| compound | space group | case | method | remark | highest phonon wavenumber at q = 0 (without LO–TO splitting) [cm⁻¹] | measured |
|---|---|---|---|---|---|---|
| alpha-Mg$_{3}$Sb$_{2}$ | - | +1.5% equibiaxial strain in (0001) | PBEsol | without LO-TO splitting | 239 | - |
| orthorhombic Si$_{2}$GeSn | No. 25 | +2.25% equibiaxial strain in (001) | PET-OMAD-S (machine-learned potential) | without LO-TO splitting | 431 | - |
| α-Ti | P63/mmc | -3.6% biaxial strain in the (0001) plane, other dimensions held | PBEsol | without LO-TO splitting | 234 | - |
| gamma-TiAl | No. 123 | +3% biaxial strain parallel to (001), zero out-of-plane strain | MEAM (force field) | without LO-TO splitting | 339 | - |
| hexagonal close-packed Lu | - | - | PBE | without LO-TO splitting | 122 | - |
| Heusler LuPd$_{2}$In | - | - | PET-OMAD-S (machine-learned potential) | without LO-TO splitting | 134 | - |
| fluorite CaF$_{2}$ | - | uniaxial strain ∥ [001]: +1% | PBEsol | without LO-TO splitting | 321 | unstrained CaF2 (fluorite, Fm-3m): highest zone-centre phonon = 320 cm⁻¹ (Raman spectroscopy) |
| tetragonal KTcSe$_{4}$ | No. 88 | - | PBEsol | without LO-TO splitting | 340 | - |
| AlRhCu6 | P-6m2 | - | MACE-MPA-0 (machine-learned potential) | without LO-TO splitting | 266 | - |
| trigonal WMoB | No. 156 | - | PBEsol | without LO-TO splitting | 699 | - |
| cubic Mg$_{2}$Sn | - | under 2 GPa | r2SCAN | without LO-TO splitting | 238 | Mg2Sn (antifluorite, Fm-3m) at ambient pressure: highest zone-centre phonon = 221 cm⁻¹ (ceramic, 300 K, Raman spectroscopy) |
| cubic Ir$_{2}$GeSi | No. 225 | - | PBEsol | without LO-TO splitting | 248 | - |
| B2 CoAl | No. 221 | - | RPBE | without LO-TO splitting | 320 | - |
| rhombohedral MgGeO$_{2}$ | No. 166 | - | SevenNet-0 (machine-learned potential) | without LO-TO splitting | 647 | - |
| hexagonal Au$_{2}$AgSn | No. 187 | - | MACE-MPA-0 (machine-learned potential) | without LO-TO splitting | 146 | - |
| rocksalt YS | No. 225 | under 0.5 GPa | PET-OMAD-S (machine-learned potential) | without LO-TO splitting | 298 | - |